Calculations on MnTe in P63/mmc (at 0.5 GPa) with vdW-DF yield a mean Fermi velocity of 2.997 10⁵ m/s and a largest spin moment on one atom of 3.999 μB. In the lab, MnTe (P63/mmc) at ambient pressure shows an ordered moment of 4.35 μB (single crystal, for Mn, single-crystal neutron diffraction at 90 K). Calculations on Ru2GeSi in P4/mmm (-1% biaxial strain in the (110) plane) with DFT (PBEsol) (remark: doubtful) yield a mean Fermi velocity of 7.794 10⁵ m/s. Calculations on SnPd3 in P-6m2 with DFT (PBE) yield a mean Fermi velocity of 4.040 10⁵ m/s. Calculations on ordered EuHg0.5Cd0.5 in Fm-3m with DFT (PBEsol) yield a mean Fermi velocity of 2.903 10⁵ m/s and a largest spin moment on one atom of 6.775 μB. With DFT (r2SCAN), we obtain for Sn2Sr in P6/mmm (remark: doubtful) a mean Fermi velocity of 7.151 10⁵ m/s. With WC, we obtain for CsCl-type AlIr a mean Fermi velocity of 4.520 10⁵ m/s, a Drude plasma energy (mean over directions) of 4.394 eV and a resistivity times mean free path, ρλ (mean over directions) of 22.78 10⁻¹⁶ Ω m². Calculations on CoPdOS in R3m with DFT (r2SCAN) yield a mean Fermi velocity of 4.244 10⁵ m/s. Calculations on AlNbN2 in P-3m1 with DFT (PBE) (remark: doubtful) yield a mean Fermi velocity of 4.395 10⁵ m/s. With DFT-LDA, we obtain for ZnGeN2 in P-6m2 a mean Fermi velocity of 3.781 10⁵ m/s. With DFT (PBEsol), we obtain for Cu2Ir in P-3m1 (-4.5% biaxial strain parallel to (0001)) (remark: doubtful) a mean Fermi velocity of 5.700 10⁵ m/s and a mean in-plane stress, positive in tension of -30.36 GPa. Calculations on AuAg in Pm-3m with DFT (PBE) (remark: doubtful) yield a mean Fermi velocity of 11.33 10⁵ m/s. Calculations on Se in Pmma (+1.2% biaxial strain parallel to (100)) with r2SCAN+D4 (remark: doubtful) yield a mean Fermi velocity of 12.03 10⁵ m/s. With WC, we obtain for ZrN in P63/mmc (-1.5% biaxial strain parallel to (0001)) (remark: doubtful) a mean Fermi velocity of 4.722 10⁵ m/s. Calculations on AlGaNSb in R3m with DFT-LDA (remark: doubtful) yield a mean Fermi velocity of 9.215 10⁵ m/s. Calculations on ordered Mo0.25W0.75 in Fm-3m (lattice parameters set to Nb3Mo values) with DFT (r2SCAN) (remark: doubtful) yield a mean Fermi velocity of 5.083 10⁵ m/s. Calculations on BiSe3 in P4/mmm (lattice parameters set to AuSe3 values) with DFT (PBE) (remark: doubtful) yield a mean Fermi velocity of 11.47 10⁵ m/s.